According to PBE, NaTaO3 in R3c has an atomic volume of 12.2 Å^3/atom. As measured, NaTaO3 (Pnma) has a volume of 12.54 Å³/atom (diffraction).

According to PBEsol, B33 ZrNi has an atomic volume of 16.1 Å^3/atom. Measurements on it find a volume of 16.65 Å³/atom (diffraction).

At the PBE level, a neutral V_Ge center in hexagonal LaAuGe in P6_3mc, #186 (24 atoms per supercell) shows an electronic density of states near the Fermi level (within about 0.4 eV) of 0.427 states/eV per atom.

According to PBE, the (11-20) surface of TaNb3N4 in P-6m2 (7.4 Å film) has an electron work function of 3.66 eV.

At the PBE level, NiAl in R-3m shows an electronic density of states near the Fermi level (within about 0.2 eV) of 0.403 states/eV per atom and a ⟨vF⟩ of 6.308 10⁵ m/s.

According to PBEsol, tetragonal K2WBr5Cl in I4mm, #107 has a calculated band gap Eg of 0.00 eV.

At the PBEsol level, a Si_Ga center in orthorhombic Ga2AlAs3 in Imm2, #44 (1/10 substitution) shows a lattice constant a of 4.012 Å, a cell parameter along the b axis of 12.09 Å, a lattice parameter c of 5.684 Å, an avg. dopant–NN distance (4 neighbors) of 2.405 Å and a relative change in volume per atom of -0.115 %.

According to PBE, rhombohedral ScGaO3 in R-3, #148 has a lattice constant a of 5.220 Å, a lattice parameter c of 14.01 Å, a ρ_calc of 4.902 g/cc, a ⟨dNN⟩ of 1.991 Å and a minimum nearest-neighbour distance of 1.974 Å.

At the HSE06 level, a neutral V_Ag center in tetragonal silver pertechnetate in I4_1/a, #88 (24 atoms per supercell) shows a calculated maximum bandgap in the neighbourhood of the Fermi energy of 2.211 eV, a calculated energy of the lowest unoccupied state relative to the highest occupied state of 0.000 eV, a total spin moment per cell of 1 μ_B and a largest atomic spin magnetic moment of 0.193 μ_B.

At the LDA+SOC level, an Al_Pb center in trigonal PbSi5 in P3m1, #156 (1/4 substitution) shows an electronic density of states near the Fermi level (within about 0.4 eV) of 0.121 states/eV per atom.

According to PBE, the tetragonal Fe2CoNi(110) surface in P4/mmm, #123 (6.2 Å thick film) has a ⟨dNN⟩ of 2.411 Å, a vertical distance between the film's topmost and bottommost nuclei of 4.190 Å and a minimum nearest-neighbour distance of 2.353 Å.

At the PBE level, the rhombohedral CoFe(11-20) surface in R-3m, #166 (6.3 Å thick film) shows a magnetic moment per atom of 2.20 μB per atom.

According to PET-OMat-S+D3(BJ) (machine-learned potential), monoclinic InGaScN3 in P2_1, #4 has a Debye temperature derived from elastic moduli of 449.7 K.

At the PET-OMat-S (machine-learned potential) level, trigonal LiAuSn2 in P-3m1, #164 shows a lowest zone-center optical phonon frequency (negative if imaginary) of 94.32 cm⁻¹.

At the PBE+D3(BJ) level, monoclinic Bi2Sb2STe5 in Pm, #6 shows a mean separation ⟨d⟩ between tellurium and its 3 closest neighbors of 3.085 Å.

At the SevenNet-l3i5 (machine-learned potential) level, monoclinic SrVN2 in P2_1/c, #14 shows an atomic volume of 15.3 Å^3/atom.

According to r2SCAN, a Pb_Ga center (9-fold site) in hexagonal Ti5Ga4 in P6_3/mcm, #193 (1/16 substitution) has an electronic density of states near the Fermi level (within about 0.4 eV) of 0.925 states/eV per atom.

At the r2SCAN+D3(BJ) level, the orthorhombic perovskite cadmium metastannate(001) surface (11.1 Å thick film) (remark: doubtful: it includes the strain energy of another functional's geometry) shows a surface formation energy of 1.63 J/m2.

At the PBE level, a Ni_Pd center in monoclinic Pt5PdSi3 in C2, #5 (1/4 substitution) shows an electronic density of states near the Fermi level (within about 0.4 eV) of 0.301 states/eV per atom.

According to r2SCAN, the NiAs-type chromium monotelluride(11-20) surface in P6_3/mmc, #194 (4.0 Å thick film) has an electron work function of 4.33 eV.

According to PBEsol, a neutral V_Zn center in rhombohedral Zn2GaAl3O8 in R-3m, #166 (28 atoms per supercell) has an avg. 1NN radial relaxation around the defect (+ outward, − inward) of 0.085 Å and a maximum host-atom displacement of 0.106 Å.

At the PBEsol level, monoclinic CdMnSe2 in Cm, #8 shows a largest atomic spin magnetic moment of 4.021 μ_B.

According to PBEsol, the indium(III) phosphide(110) surface (10.4 Å thick film) has a ⟨dNN⟩ of 2.525 Å, a vertical distance between the film's topmost and bottommost nuclei of 8.764 Å and a minimum nearest-neighbour distance of 2.506 Å.

According to PBE, orthorhombic In2B2AsP3 in Fmm2, #42 has a ρ_calc of 4.647 g/cc, a ⟨dNN⟩ of 2.197 Å, a lattice constant a of 7.226 Å, a cell parameter along the b axis of 7.329 Å, a lattice parameter c of 11.31 Å and a mean separation ⟨d⟩ between arsenic and its 2 closest neighbors of 2.212 Å.

According to PBE, a neutral V_Si center in trigonal Sn3Ge2Si in P3m1, #156 (24 atoms per supercell) (remark: doubtful) has an electronic density of states near the Fermi level (within about 0.4 eV) of 0.316 states/eV per atom.

According to PBEsol, a neutral Co_Cr center (next to 1 Co and 3 Ni) in rhombohedral Cr2CoNiSb2 in R3m, #160 (24 atoms per supercell) has an electronic density of states near the Fermi level (within about 0.4 eV) of 0.959 states/eV per atom, a spin polarization around the Fermi energy of 51.94 %, a total spin moment per cell of 21.51 μ_B and a largest atomic spin magnetic moment of 2.926 μ_B.

According to LDA, the (101) surface of W2B in I4/mcm (3.6 Å film) (remark: doubtful: it includes the strain energy of another functional's geometry) has a surface formation energy of 3.85 J/m2.

At the PBE+D3(BJ) level, a Br_Se center (next to 3 W) in trigonal TaWS2Se2 in P3m1, #156 (1/8 substitution) (remark: doubtful: the average over energy may be far from the value at the Fermi level itself, and can even change the other way) shows an electronic density of states near the Fermi level (within about 0.4 eV) of 0.388 states/eV per atom.

According to PBE, orthorhombic La4N2S3 in Pnnm, #58 has an E_form of -1.94 eV atom⁻¹.

At the vdW-DF2 level, the (100) surface of Cu2Sb-type MnAlGe in P4/nmm (9.7 Å film) shows an electronic density of states near the Fermi level (within about 0.2 eV) of 0.523 states/eV per atom, a spin polarization around the Fermi energy of -9.24 % and a largest atomic spin magnetic moment of 2.897 μ_B.

At the LDA level, trigonal HfZr2N3 in P-3m1, #164 (remark: doubtful: it includes the strain energy of another functional's geometry) shows an E_form of -2.20 eV atom⁻¹.

According to PBEsol, rhombohedral BaSr2Zr2Nb2O12 in R3m, #160 has an E_form of -3.15 eV atom⁻¹.